r²SCAN predicts that monoclinic WO3 (P21/c) has a lattice constant a of 7.353 Å, a lattice constant b of 7.530 Å, a lattice constant c of 10.601 Å and a cell angle β of 133.18 degrees. Experimentally, WO3 (P21/c) has a = 7.297, b = 7.528, c = 7.68 Å (monoclinic, powder, P21/n setting, XRD Rietveld refinement, on the paper's own axes).

rVV10 predicts that Lu (P63/mmc) has a lattice constant a of 3.491 Å and a lattice constant c of 5.441 Å. Experiment gives Lu (P63/mmc) a = 3.505, c = 5.553 Å (hexagonal).

r²SCAN predicts that NaCl-type YbSe has a lattice constant a of 5.809 Å. As measured, it has a = 5.93 Å.

HSEsol gives rock-salt BaS a lattice constant a of 6.345 Å. When it is measured, a = 6.386 Å (powder, XRD).

PBE+D3 gives Heusler Co2MnSi (Fm-3m) a lattice constant a of 5.574 Å. In experiments on it, a = 5.66 Å (polycrystal, 295 K, X-ray diffraction).

revPBE+D3 predicts that AlB2-type MgB2 has a lattice constant a of 3.036 Å and a lattice constant c of 3.443 Å. In the lab, it shows a = 3.088, c = 3.521 Å (X-ray diffraction).

BLYP gives AgCd2GaS4 (Pmn21) a lattice constant a of 8.406 Å, a lattice constant b of 7.138 Å and a lattice constant c of 6.823 Å. Experimentally, it has a = 8.139, b = 6.939, c = 6.601 Å (293 K, diffraction, on the paper's own axes).

r²SCANh predicts that tetragonal Sr3Cu2Sc2O5S2 (I4/mmm) has a lattice constant a of 4.063 Å and a lattice constant c of 25.924 Å. In the lab, it shows a = 4.07, c = 26.02 Å (powder X-ray diffraction).

PBE0 gives monoclinic CsSbSe2 (P21/c) a lattice constant a of 7.970 Å, a lattice constant b of 10.379 Å, a lattice constant c of 7.402 Å and a cell angle β of 101.49 degrees.

GGA-PBEsol gives monoclinic Gd(NO3)(OH)2 (P21) a lattice constant a of 6.310 Å, a lattice constant b of 3.698 Å, a lattice constant c of 7.672 Å and a cell angle β of 96.05 degrees.

GGA-PBEsol predicts that C15 GdFe2 (Fd-3m) has a lattice constant a of 7.120 Å. In experiments on GdFe2 (Fd-3m), a = 7.367 Å (as prepared, not degassed, possible hydrogen contamination).

BLYP predicts that alpha-Cd3As2 (I41/acd) has a lattice constant a of 13.261 Å and a lattice constant c of 26.573 Å. As measured, it has a = 12.653, c = 25.458 Å (centered tetragonal, single crystal, X-ray diffraction).

r²SCAN0 gives monoclinic Ba2V4Te3O18 (C2/c) a lattice constant a of 19.735 Å, a lattice constant b of 5.688 Å, a lattice constant c of 14.764 Å and a cell angle β of 99.15 degrees.

r²SCAN+D3 predicts that lawrencite (FeCl2) (remark: D3 may have made this false) has a lattice constant a of 3.548 Å and a lattice constant c of 17.468 Å. When FeCl2 (R-3m) is measured, a = 3.58, c = 17.55 Å (CdCl2 type, X-ray powder diffraction).

PBE+D3 predicts that orthorhombic LaTe3 (Cmcm) has a lattice constant a of 4.370 Å, a lattice constant b of 26.034 Å and a lattice constant c of 4.381 Å. In the lab, LaTe3 (Cmcm) shows a = 4.404, c = 4.421 Å (single crystal, synchrotron X-ray diffraction, on the paper's own axes).

r²SCAN gives α-MnMoO4 a lattice constant a of 10.479 Å, a lattice constant b of 9.472 Å, a lattice constant c of 7.146 Å and a cell angle β of 106.75 degrees. When it is measured, a = 10.469, b = 9.516, c = 7.143 Å (single crystal, single-crystal X-ray diffraction, on the paper's own axes).

r²SCAN0 predicts that η-Ti4Ni2O has a lattice constant a of 11.258 Å. Experimentally, it has a = 11.3 Å (E9_3).

vdW-DF3-opt2 gives RbSb (P212121) a lattice constant a of 7.201 Å, a lattice constant b of 7.264 Å and a lattice constant c of 12.757 Å. Experiment gives RbSb (P212121) a = 7.315, b = 7.197, c = 12.815 Å (on the paper's own axes).

GGA-PBEsol gives A15 V3Ge (Pm-3n) a lattice constant a of 4.704 Å. Experimentally, V3Ge (Pm-3n) has a = 4.769 Å (beta-W type (A15), X-ray diffraction).

rVV10 gives YCu2 (Imma) a lattice constant a of 4.303 Å, a lattice constant b of 6.882 Å and a lattice constant c of 7.410 Å. Experimentally, it has a = 4.308, b = 6.891, c = 7.303 Å (diffraction, on the paper's own axes).

r²SCAN+rVV10 predicts that orthorhombic BaGd2CuO5 (Pnma) has a lattice constant a of 12.240 Å, a lattice constant b of 5.703 Å and a lattice constant c of 7.193 Å. Measurements on it find a = 12.321, b = 5.724, c = 7.226 Å (diffraction, on the paper's own axes).

HSE gives alpha-Bi2Mo3O12 a lattice constant a of 7.731 Å, a lattice constant b of 11.601 Å, a lattice constant c of 12.064 Å and a cell angle β of 113.85 degrees.

B3LYP predicts that tetragonal EuSe2 (I4/mcm) has a lattice constant a of 6.528 Å and a lattice constant c of 8.047 Å. In the lab, it shows a = 6.396, c = 7.859 Å (tetragonal, single crystal, 273 K, single-crystal X-ray diffraction).

vdW-DF-cx predicts that langbeinite-type Tl2Cd2(SO4)3 has a lattice constant a of 10.317 Å. In experiments on it, a = 10.385 Å (langbeinite).

optB88-vdW predicts that tetragonal KHF2 has a lattice constant a of 5.637 Å and a lattice constant c of 6.712 Å. When KHF2 (I4/mcm) is measured, a = 5.668, c = 6.801 Å (X-ray diffraction).

optB86b-vdW gives tetragonal Cs2PdSe8 (I41/acd) a lattice constant a of 14.971 Å and a lattice constant c of 12.820 Å.

DFT-LDA gives ε-TeI4 a lattice constant a of 16.377 Å and a lattice constant c of 11.379 Å. Experiment gives it a = 16.12, c = 11.2 Å (tetragonal, X-ray diffraction).

GGA-PBEsol predicts that B2 ScAl (Pm-3m) has a lattice constant a of 3.346 Å. When ScAl (Pm-3m) is measured, a = 3.45 Å (CsCl type, 298 K).

AM05 gives monoclinic KEuSiS4 (P21) a lattice constant a of 6.521 Å, a lattice constant b of 6.591 Å, a lattice constant c of 8.741 Å and a cell angle β of 107.33 degrees.

AM05 gives Cs3Sb2I9 (P-3m1) a lattice constant a of 8.578 Å and a lattice constant c of 10.532 Å. In experiments on it, a = 8.407, c = 10.399 Å (layered polymorph, 300 K, powder XRD).

revPBE gives zinc-blende InAs a lattice constant a of 6.235 Å. Measurements on it find a = 6.04 Å (zincblende, 293 K).

GGA-PBE gives tetragonal YCrO4 (I41/amd) a lattice constant a of 7.173 Å and a lattice constant c of 6.273 Å. Measurements on it find a = 7.089, c = 6.281 Å (zircon, 300 K, powder XRD).